{"formula": "monoclinic InAl₂AsSb₂", "sg": "Cm", "case": "(010) surface plane, 8.7 Å slab", "xc": "PBE", "theoretical direct gap E_g,dir [eV]": 1.097}
{"formula": "hexagonal MoSeTe", "sg": "P6₃mc", "xc": "HSEsol", "theoretical direct gap E_g,dir [eV]": 1.825}
{"formula": "rhombohedral Al₅P₃As₂", "sg": "R3m", "case": "(112̄0) surface plane, 4.0 Å slab", "xc": "HSE03", "theoretical direct gap E_g,dir [eV]": 2.720}
{"formula": "baddeleyite-type TaNO", "case": "(010) surface plane, 7.6 Å slab", "xc": "HSE06@PBE", "theoretical direct gap E_g,dir [eV]": 1.801, "experiment": "bulk TaNO (P21/c): smallest direct gap 2.67 eV (powder, optical)"}